DFT (PBEsol) run on monoclinic PdNiSi2(001) surface [P21/m, no. 11], 11.8 Å thick layer finished: calculated band gap E_g = 0.00 eV
DFT (PBEsol) run on HfZrO3S [Pmm2], neutral Hf-on-Zr antisite, 24-atom cell, from the pure elements (remark: doubtful) finished: E_form = 0.04 eV
DFT (PBEsol) run on orthorhombic Ti2SiGe(100) surface [Pmn21, no. 31], 9.2 Å thick layer finished: surface formation energy = 1.92 J m⁻²
PET-OMAD-S (machine-learned potential) run on AuCu I finished: atomic volume = 14.2 Å³ per atom; vs experimental value: volume 14.39 Å³/atom (diffraction)
HSE06@PBE run on GeSi2N4 [P21/m], (010) surface, 6.0 Å film finished: electron affinity χ = 4.09 eV
DFT (r2SCAN) run on half-Heusler HfNiSn [F-43m], (110) surface, 4.3 Å film finished: average nearest-neighbor distance = 2.464 angstrom, geometric slab thickness excluding atomic radii = 2.576 angstrom, shortest interatomic contact = 2.355 angstrom
MACE-MPA-0 (machine-learned potential) run on cubic YB6 [Pm-3m, no. 221], substitutional Sr impurity at the Y site, 1 out of 8 finished: substitutional energy = -0.28 eV
DFT (PBEsol) run on orthorhombic TiO2 [Imma, no. 74], substitutional N impurity at the O site (site 1 of 2), 2.78% N-doped, under +3% (100) epitaxial strain finished: total magnetic moment per cell = 1 μB, largest local magnetic moment (spin contribution) = 0.507 μB
r2SCAN+rVV10 run on rhombohedral GeSb2Se2Te2 [R3m, no. 160], substitutional As impurity at the Se site (3-fold site), x_As = 25% finished: lattice parameter a = 4.082 angstrom, lattice parameter c = 40.52 angstrom, average nearest-neighbor distance at the 3-coordinate dopant site = 2.732 angstrom, change in cell volume per atom = -2.098 %
hybrid DFT (HSE06) run on trigonal LaCl3 [P-3, no. 147], substitutional Br impurity at the Cl site, 1 out of 18 finished: calculated largest energy gap near the Fermi level = 5.555 eV, calculated HOMO-LUMO energy gap ΔE_HL = 5.555 eV; vs experimental value: undoped LaCl3 (P63/m): band gap 7.0 eV
DFT (PBEsol) run on rhombohedral CaMgSiCO6 [R3, no. 146] finished: formation energy per atom = -2.44 eV atom⁻¹
DFT (LDA) run on hexagonal KO [P-62m, no. 189], substitutional N impurity at the O site (site 1 of 2), 1 out of 18 finished: calculated HOMO-LUMO energy gap ΔE_HL = 0.000 eV
DFT (PBE) run on hexagonal WC finished: bulk resistivity × MFP, c direction = 29.61 10⁻¹⁶ Ω m²
PET-OMat-S (machine-learned potential) run on tetragonal LiFeAs [P4/nmm, no. 129], substitutional Ni impurity at the Li site, 1 out of 8 finished: substitutional energy = 1.01 eV
DFT (LDA) run on bct Sn(110) surface [I4/mmm, no. 139], 5.0 Å thick layer finished: density of states N(E) averaged over approximately E_F ± 0.2 eV = 0.397 states/eV per atom
DFT (LDA) run on Mg2Ga3AlO8 [Imm2], neutral Mg vacancy, 28-atom cell finished: mean radial displacement of the defect's first coordination shell (positive outward) = 0.092 angstrom, maximum change in position of a host atom = 0.120 angstrom
DFT (PBE) run on monoclinic Ni2Cu2Al3(001) surface [C2/m, no. 12], 11.7 Å thick layer finished: calculated band gap E_g = 0.00 eV
DFT (PBEsol) run on orthorhombic Li4MoCrO8 [Amm2, no. 38] finished: lattice parameter a = 6.290 angstrom, lattice parameter b = 5.806 angstrom, lattice parameter c = 8.540 angstrom
DFT (PBE) run on trigonal SnSi2Ge3 [P3m1, no. 156], neutral Ge-on-Sn antisite, supercell of 24 atoms finished: density of states N(E) averaged over approximately E_F ± 0.4 eV = 0.074 states/eV per atom
PW91 run on tetragonal MoGeSi [I4mm, no. 107] (remark: doubtful: it includes the strain energy of another functional's geometry) finished: formation energy per atom = -0.25 eV atom⁻¹
DFT (PBEsol) run on rock-salt RbF finished: calculated band gap E_g = 5.57 eV; vs experimental value: band gap 10.3 eV (NaCl structure)
hybrid DFT (HSE06) run on trigonal Cs2TiF6 [P-3m1, no. 164] finished: calculated largest energy gap near the Fermi level = 7.170 eV, calculated HOMO-LUMO energy gap ΔE_HL = 7.170 eV
DFT (PBEsol) run on orthorhombic CoAuSi2 [Pmn21, no. 31] finished: density of states N(E) averaged over approximately E_F ± 0.2 eV = 0.360 states/eV per atom
DFT (r2SCAN) run on Ta3Nb2C5 [C2/m] finished: density of states N(E) averaged over approximately E_F ± 0.4 eV = 0.313 states/eV per atom